* MnC4N6 (space group P42/mnm): DFT (LDA) (remark: not the ground state) largest single-site spin moment (m_max) 4.230 μB [lab value: MnC4N6 (Pnnm): ordered moment 4.61 μB (for Mn, neutron powder diffraction)]